{"formula": "Ni2Ga3", "sg": "No. 164", "case": "+2% biaxial strain in the (0001) plane, other dimensions held", "xc": "r2SCAN", "density of electronic states g(E) within roughly 0.2 eV on either side of the Fermi level [states/eV per atom]": 0.273, "direction-averaged Drude plasma frequency [eV]": 5.359, "ab-plane unscreened plasma frequency [eV]": 5.752, "free-carrier plasma energy in the c direction [eV]": 4.473, "(ρλ)_avg over directions [10⁻¹⁶ Ω m²]": 13.86, "in-plane ρ0 × λ (⊥ c) [10⁻¹⁶ Ω m²]": 12.15}
{"formula": "RhPtCuAl3", "sg": "No. 99", "xc": "PBE", "density of electronic states g(E) within roughly 0.2 eV on either side of the Fermi level [states/eV per atom]": 0.368}
{"formula": "MgCNi3", "sg": "No. 221", "case": "at 3 GPa", "xc": "LDA", "density of electronic states g(E) within roughly 0.2 eV on either side of the Fermi level [states/eV per atom]": 0.838}
{"formula": "V3MoAl2N2", "sg": "P3m1", "xc": "LDA", "density of electronic states g(E) within roughly 0.2 eV on either side of the Fermi level [states/eV per atom]": 0.703}
{"formula": "fcc platinum", "case": "-1.5% biaxial strain in the (001) plane", "xc": "r2SCAN", "density of electronic states g(E) within roughly 0.2 eV on either side of the Fermi level [states/eV per atom]": 1.706, "mean Fermi velocity ⟨vF⟩ [10⁵ m/s]": 4.326, "direction-averaged Drude plasma frequency [eV]": 9.019, "ab-plane unscreened plasma frequency [eV]": 9.048, "free-carrier plasma energy in the c direction [eV]": 8.960, "(ρλ)_avg over directions [10⁻¹⁶ Ω m²]": 3.611, "experiment": "unstrained Pt (Fm-3m): plasma energy 5.15 eV (Drude fit by eye to infrared optical constants); unstrained Pt (fcc, Fm-3m): plasma energy 5.15 eV (optical)"}
{"formula": "hcp rhenium", "sg": "No. 194", "case": "+1.2% biaxial strain in the (0001) plane", "xc": "PBE", "density of electronic states g(E) within roughly 0.2 eV on either side of the Fermi level [states/eV per atom]": 0.877, "mean Fermi velocity ⟨vF⟩ [10⁵ m/s]": 4.583, "total energy per atom referenced to zero strain [meV per atom]": 9.578, "average in-plane stress (σxx + σyy)/2 (tensile > 0) [GPa]": 7.971}
{"formula": "rutile osmium dioxide", "xc": "LDA", "density of electronic states g(E) within roughly 0.2 eV on either side of the Fermi level [states/eV per atom]": 0.479}
{"formula": "V3NbN4", "sg": "Pm-3m", "xc": "r2SCAN", "density of electronic states g(E) within roughly 0.2 eV on either side of the Fermi level [states/eV per atom]": 0.827}
{"formula": "Nb2Mo3", "sg": "No. 166", "xc": "BLYP", "density of electronic states g(E) within roughly 0.2 eV on either side of the Fermi level [states/eV per atom]": 0.621}
{"formula": "NiAs-type nickel(II) telluride", "xc": "PBEsol", "density of electronic states g(E) within roughly 0.2 eV on either side of the Fermi level [states/eV per atom]": 0.601, "mean Fermi velocity ⟨vF⟩ [10⁵ m/s]": 4.891, "Voigt–Reuss–Hill shear modulus [GPa]": 38.73, "VRH-averaged elastic modulus E [GPa]": 104.8, "elastic constant C11 [GPa]": 181.9, "elastic constant C12 [GPa]": 100.9}
{"formula": "MoPt", "sg": "No. 51", "case": "+2.25% biaxial strain in the (010) plane", "xc": "PBE", "density of electronic states g(E) within roughly 0.2 eV on either side of the Fermi level [states/eV per atom]": 0.752, "mean Fermi velocity ⟨vF⟩ [10⁵ m/s]": 3.817, "total energy per atom referenced to zero strain [meV per atom]": 27.53, "average in-plane stress (σxx + σyy)/2 (tensile > 0) [GPa]": 12.26}
{"formula": "A15 V3Pt", "xc": "LDA", "density of electronic states g(E) within roughly 0.2 eV on either side of the Fermi level [states/eV per atom]": 1.381}
{"formula": "fluorite-type AuIn2", "case": "+2% uniaxial strain along [110]", "xc": "PBEsol+D3(BJ)", "density of electronic states g(E) within roughly 0.2 eV on either side of the Fermi level [states/eV per atom]": 0.349, "mean Fermi velocity ⟨vF⟩ [10⁵ m/s]": 11.39}
{"formula": "rock-salt zirconium nitride", "case": "at 10 GPa", "xc": "PBEsol", "density of electronic states g(E) within roughly 0.2 eV on either side of the Fermi level [states/eV per atom]": 0.311, "mean Fermi velocity ⟨vF⟩ [10⁵ m/s]": 10.74, "Voigt–Reuss–Hill shear modulus [GPa]": 171.5, "VRH-averaged elastic modulus E [GPa]": 434.9, "elastic constant C11 [GPa]": 681.1, "elastic constant C12 [GPa]": 128.3, "experiment": "ZrN (Fm-3m) at ambient pressure: C12 88 GPa (295 K, neutron scattering); ZrN (fcc, Fm-3m) at ambient pressure: Young's modulus 510 GPa; ZrN (rock salt, Fm-3m) at ambient pressure: shear modulus 153 GPa (average shear modulus), C11 471 GPa"}
{"formula": "TiTa2NbC4", "sg": "No. 119", "xc": "PBEsol", "density of electronic states g(E) within roughly 0.2 eV on either side of the Fermi level [states/eV per atom]": 0.315, "Voigt–Reuss–Hill shear modulus [GPa]": 227.6, "VRH-averaged elastic modulus E [GPa]": 552.4, "elastic constant C11 [GPa]": 723.6, "elastic constant C12 [GPa]": 121.1, "elastic constant C13 [GPa]": 123.0}
{"formula": "fcc lithium", "xc": "r2SCAN", "density of electronic states g(E) within roughly 0.2 eV on either side of the Fermi level [states/eV per atom]": 0.458, "mean Fermi velocity ⟨vF⟩ [10⁵ m/s]": 8.778, "direction-averaged Drude plasma frequency [eV]": 6.902, "(ρλ)_avg over directions [10⁻¹⁶ Ω m²]": 9.603, "experiment": "Li (Im-3m): plasma energy 6.4 eV (Drude fit to optical data)"}
{"formula": "Zr2TiC3", "sg": "No. 164", "xc": "PBEsol", "density of electronic states g(E) within roughly 0.2 eV on either side of the Fermi level [states/eV per atom]": 0.152, "direction-averaged Drude plasma frequency [eV]": 3.287, "ab-plane unscreened plasma frequency [eV]": 3.244, "free-carrier plasma energy in the c direction [eV]": 3.369, "(ρλ)_avg over directions [10⁻¹⁶ Ω m²]": 29.17, "in-plane ρ0 × λ (⊥ c) [10⁻¹⁶ Ω m²]": 30.34}
{"formula": "Ga2S3 (gallium(III) sulfide)", "sg": "No. 167", "case": "on the lattice of In2S3", "xc": "LDA", "remark": "doubtful", "density of electronic states g(E) within roughly 0.2 eV on either side of the Fermi level [states/eV per atom]": 0.024}
{"formula": "B2 cobalt aluminide", "case": "at 3 GPa", "xc": "AM05", "density of electronic states g(E) within roughly 0.2 eV on either side of the Fermi level [states/eV per atom]": 0.391, "mean Fermi velocity ⟨vF⟩ [10⁵ m/s]": 3.016}
{"formula": "RuRhAgCu", "sg": "No. 216", "case": "on the lattice of RuRhAgAl", "xc": "LDA", "density of electronic states g(E) within roughly 0.2 eV on either side of the Fermi level [states/eV per atom]": 1.712, "mean Fermi velocity ⟨vF⟩ [10⁵ m/s]": 2.116, "largest single-site spin moment (m_max) [μB]": 0.000}
{"formula": "AuCu3-type YIn3", "case": "+1% biaxial strain in the (001) plane", "xc": "LDA", "density of electronic states g(E) within roughly 0.2 eV on either side of the Fermi level [states/eV per atom]": 0.439, "mean Fermi velocity ⟨vF⟩ [10⁵ m/s]": 7.200, "total energy per atom referenced to zero strain [meV per atom]": 2.025, "average in-plane stress (σxx + σyy)/2 (tensile > 0) [GPa]": 1.404}
{"formula": "WC-type NbN", "sg": "P-6m2", "case": "at 4.5 GPa", "xc": "AM05", "density of electronic states g(E) within roughly 0.2 eV on either side of the Fermi level [states/eV per atom]": 0.119, "direction-averaged Drude plasma frequency [eV]": 1.725, "ab-plane unscreened plasma frequency [eV]": 1.843, "(ρλ)_avg over directions [10⁻¹⁶ Ω m²]": 54.22, "in-plane ρ0 × λ (⊥ c) [10⁻¹⁶ Ω m²]": 48.51, "c-axis resistivity–mean free path product [10⁻¹⁶ Ω m²]": 70.92, "experiment": "NbN (Fm-3m): plasma energy 9.15 eV (film, Drude-Lorentz fit to a published dielectric function), plasma energy 7.17 eV (film, 295 K, Drude-Lorentz fit to published optical spectra)"}
{"formula": "ordered Ta0.5Nb0.5C", "sg": "No. 164", "xc": "PBEsol", "density of electronic states g(E) within roughly 0.2 eV on either side of the Fermi level [states/eV per atom]": 0.457, "mean Fermi velocity ⟨vF⟩ [10⁵ m/s]": 4.232, "Voigt–Reuss–Hill shear modulus [GPa]": 168.6, "VRH-averaged elastic modulus E [GPa]": 426.4, "elastic constant C11 [GPa]": 517.4, "elastic constant C12 [GPa]": 142.9}
{"formula": "NaCl-type scandium antimonide", "case": "+1% biaxial strain in the (110) plane", "xc": "PBEsol", "density of electronic states g(E) within roughly 0.2 eV on either side of the Fermi level [states/eV per atom]": 0.185, "mean Fermi velocity ⟨vF⟩ [10⁵ m/s]": 6.821, "direction-averaged Drude plasma frequency [eV]": 2.978, "(ρλ)_avg over directions [10⁻¹⁶ Ω m²]": 38.63, "total energy per atom referenced to zero strain [meV per atom]": 1.924, "average in-plane stress (σxx + σyy)/2 (tensile > 0) [GPa]": 1.254}
{"formula": "TaHf2N3", "sg": "No. 187", "case": "on the lattice of TaNb2N3", "xc": "r2SCAN", "density of electronic states g(E) within roughly 0.2 eV on either side of the Fermi level [states/eV per atom]": 0.524}
{"formula": "CdAuSn", "sg": "No. 194", "xc": "PBEsol", "remark": "doubtful", "density of electronic states g(E) within roughly 0.2 eV on either side of the Fermi level [states/eV per atom]": 0.348}
{"formula": "hcp cadmium", "sg": "No. 194", "case": "+3% shear strain between [0001] and [11-20]", "xc": "r2SCAN", "density of electronic states g(E) within roughly 0.2 eV on either side of the Fermi level [states/eV per atom]": 0.230, "mean Fermi velocity ⟨vF⟩ [10⁵ m/s]": 13.75, "direction-averaged Drude plasma frequency [eV]": 7.869, "(ρλ)_avg over directions [10⁻¹⁶ Ω m²]": 12.55, "total energy per atom referenced to zero strain [meV per atom]": 0.700, "shearing stress [GPa]": 0.433}
{"formula": "ZnLa", "sg": "No. 221", "xc": "PBEsol", "density of electronic states g(E) within roughly 0.2 eV on either side of the Fermi level [states/eV per atom]": 0.993, "mean Fermi velocity ⟨vF⟩ [10⁵ m/s]": 4.281, "Voigt–Reuss–Hill shear modulus [GPa]": 27.02, "VRH-averaged elastic modulus E [GPa]": 69.15, "elastic constant C11 [GPa]": 72.82, "elastic constant C12 [GPa]": 42.01}
{"formula": "epsilon-HfH2", "sg": "I4/mmm", "case": "-1.6% biaxial strain in the (001) plane", "xc": "PBEsol", "density of electronic states g(E) within roughly 0.2 eV on either side of the Fermi level [states/eV per atom]": 0.208, "mean Fermi velocity ⟨vF⟩ [10⁵ m/s]": 4.309, "direction-averaged Drude plasma frequency [eV]": 3.989, "ab-plane unscreened plasma frequency [eV]": 3.960, "free-carrier plasma energy in the c direction [eV]": 4.045, "(ρλ)_avg over directions [10⁻¹⁶ Ω m²]": 17.25}
{"formula": "Hf2MoNbN4", "sg": "No. 119", "xc": "r2SCAN", "density of electronic states g(E) within roughly 0.2 eV on either side of the Fermi level [states/eV per atom]": 0.521}
{"formula": "Zr2Ni", "sg": "No. 140", "case": "at 3 GPa", "xc": "LDA (VWN)", "density of electronic states g(E) within roughly 0.2 eV on either side of the Fermi level [states/eV per atom]": 1.001}
{"formula": "CuRu3Al2", "sg": "P-3m1", "xc": "PBE", "density of electronic states g(E) within roughly 0.2 eV on either side of the Fermi level [states/eV per atom]": 1.072}